crystal, symmetry, functional, V/N [Å^3/atom], observed
F11NaPdZr2, C2/m, r2SCAN, 15.0, volume 14.82 Å³/atom (diffraction)